DFT results

We ran DFT-r2SCAN on aluminum arsenate (space group Cmmm) and found that its volume is 8.9 Å³/atom. When AlAsO4 (P3121) is measured, the volume is 13.61 Å³/atom (173 K, diffraction).